compound	symmetry	system	experiment	theory	result
layered LiVO2	#166	-	-	vdW-DF-cx	volume 9 Å³ per atom
rock-salt BaTe	Fm-3m	-	volume = 42.62 Å³/atom (diffraction)	optB86b-vdW	volume 43 Å³ per atom
CsCeCdSe3	Cmcm	on the r2SCAN+rVV10 structure	band gap = 2.4 eV (orthorhombic)	LC-ωPBE	computed band gap 7.8 eV
CaGa2O4	Pna21	-	volume = 12.69 Å³/atom (diffraction)	LDA	volume 12 Å³ per atom